Computed values

Q: What does EAM (force field) give for fcc Co?
A: The VRH shear modulus G is 59.59 GPa, the Hill-averaged Young's modulus is 160.5 GPa, the stiffness matrix element C11 is 212.2 GPa, the stiffness matrix element C12 is 156.4 GPa, the stiffness matrix element C44 is 98.42 GPa and the Voigt-Reuss-Hill Poisson ratio ν_VRH is 0.347.
When it is measured, the Young's modulus is 199.7 GPa (β (fcc), 298 K), the C11 is 225 GPa (298 K), the C12 is 160 GPa (298 K), the C44 is 92 GPa (298 K) and the Poisson's ratio is 0.337 (β (fcc), 298 K). When Co (P63/mmc) is measured, the shear modulus is 80 GPa (298 K).

Q: What does SevenNet-l3i5 (machine-learned potential) give for Al2 Cu2 Pt1 (#160)?
A: The VRH shear modulus G is 48.42 GPa, the Hill-averaged Young's modulus is 131.1 GPa, the stiffness matrix element C11 is 218.6 GPa, the stiffness matrix element C12 is 129.8 GPa, the stiffness matrix element C13 is 101.0 GPa and the stiffness matrix element C33 is 244.0 GPa.

Q: What does MACE-MPA-0 (machine-learned potential) give for Co1 Fe1 Ni5 Pd1 (#123)?
A: The VRH shear modulus G is 99.94 GPa, the Hill-averaged Young's modulus is 258.2 GPa, the stiffness matrix element C11 is 295.5 GPa, the stiffness matrix element C12 is 163.5 GPa, the stiffness matrix element C13 is 160.3 GPa and the stiffness matrix element C33 is 298.3 GPa.

Task: estimate the SevenNet-0 (machine-learned potential) result for Co1 Ni1 Pt1 (#156) (remark: not the ground state).
Answer: VRH shear modulus G 75.89 GPa, Hill-averaged Young's modulus 206.4 GPa, stiffness matrix element C11 379.7 GPa, stiffness matrix element C12 200.1 GPa, stiffness matrix element C13 162.6 GPa and stiffness matrix element C33 402.6 GPa

Q: What does PET-MAD-S 1.6 (machine-learned potential) give for Hf1 N3 Nb1 Ti1 (#156)?
A: The VRH shear modulus G is 126.6 GPa, the Hill-averaged Young's modulus is 320.7 GPa, the stiffness matrix element C11 is 375.6 GPa, the stiffness matrix element C12 is 118.9 GPa, the stiffness matrix element C13 is 176.9 GPa and the stiffness matrix element C33 is 366.7 GPa.

Q: What does DFT (LDA) give for Cl1 F1 Sr1 (#129)?
A: The VRH shear modulus G is 30.71 GPa, the Hill-averaged Young's modulus is 79.50 GPa, the stiffness matrix element C11 is 106.3 GPa, the stiffness matrix element C12 is 35.90 GPa and the stiffness matrix element C13 is 50.57 GPa.
As measured, Cl1 F1 Sr1 (P4/nmm) has a C11 of 93.8 GPa (ultrasonic and Brillouin scattering) and a C12 of 29.6 GPa (ultrasonic and Brillouin scattering).

Task: estimate the PET-MAD-S 1.6 (machine-learned potential) result for In4CN3 (Pm-3m) (on the lattice of Zr4CN3).
Answer: VRH shear modulus G 103.4 GPa, Hill-averaged Young's modulus 265.6 GPa, stiffness matrix element C11 327.5 GPa, stiffness matrix element C12 144.0 GPa, stiffness matrix element C44 112.1 GPa and Voigt-Reuss-Hill Poisson ratio ν_VRH 0.284

Task: estimate the PET-OMat-S (machine-learned potential) result for C1 Ge3 Si3 Sn1 (#160).
Answer: VRH shear modulus G 45.81 GPa, Hill-averaged Young's modulus 115.0 GPa, stiffness matrix element C11 152.4 GPa, stiffness matrix element C12 50.12 GPa, stiffness matrix element C13 35.65 GPa and stiffness matrix element C33 156.9 GPa